Al4NiSrSi2 (space group P4/mmm) by DFT (r2SCAN) -> elastic shear modulus 62 GPa, Young's modulus (Y) 152 GPa
Y2MnAl3 (space group R-3m) by DFT (r2SCAN) -> elastic shear modulus 60.8 GPa, Young's modulus (Y) 145 GPa
Ir2GaO6 (space group P4_2/mnm) by DFT (r2SCAN) -> elastic shear modulus 111 GPa, Young's modulus (Y) 292 GPa
V3N2 (space group R-3c) by DFT (r2SCAN) -> elastic shear modulus 137 GPa, Young's modulus (Y) 357 GPa
Ca2O2Cl2 (space group C2/m) by DFT (r2SCAN) -> elastic shear modulus 12 GPa, Young's modulus (Y) 29 GPa
Al5Co2 (space group P6_3/mmc) by DFT (r2SCAN) -> elastic shear modulus 95 GPa, Young's modulus (Y) 231 GPa
MgKAs (space group P4/nmm) by r2SCAN+rVV10 -> elastic shear modulus 20 GPa, Young's modulus (Y) 51 GPa
c-boron nitride by DFT (r2SCAN) -> elastic shear modulus 403 GPa, Young's modulus (Y) 901 GPa [experiment: shear modulus = 410 GPa (zincblende, ceramic, resonance ultrasound spectroscopy with micromechanics correction), Young's modulus = 909 GPa (single crystal)]